Computed values

Task: estimate the DFT-HSE06 result for RbSbF₄ (space group C2).
Answer: calculated lowest direct bandgap 5.738 eV

Task: estimate the DFT-HSE06 result for ScB₄P₅ (space group I4̄).
Answer: calculated lowest direct bandgap 2.368 eV and directionally averaged hole effective mass (harmonic mean) 0.616 mₑ

Q: What does vdW-DF-cx give for SbCl5 (space group P63/mmc) (at 1.5 GPa)?
A: The calculated lowest direct bandgap is 1.573 eV.

Task: estimate the B1WC result for ZnPb₂HgSeTe₃ (space group Pmm2).
Answer: calculated lowest direct bandgap 1.003 eV

Q: What does rev-vdW-DF2 give for molybdenum trioxide-II (space group P2₁/m) (+3% shear strain between [100] and [010])?
A: The calculated lowest direct bandgap is 2.632 eV.
As measured, MoO3 (orthorhombic alpha-MoO3, Pnma) has a smallest direct gap of 3.2 eV (nanostructure, diffuse reflectance spectroscopy).

Q: What does DFT-HSE06 give for In₃CuAs₂Se₂ (space group P4̄m2)?
A: The calculated lowest direct bandgap is 0.499 eV.

Q: What does PBEsol+D3(BJ) give for C6H10Br2HgN2S4 (space group P-1) (at 3 GPa)?
A: The calculated lowest direct bandgap is 2.815 eV.

Task: estimate the r2SCANh result for BiLaBa₂O₆ (space group C2/m).
Answer: calculated lowest direct bandgap 3.461 eV
In the lab, it shows an optical gap of 1.77 eV (monoclinic double perovskite, powder, diffuse reflectance).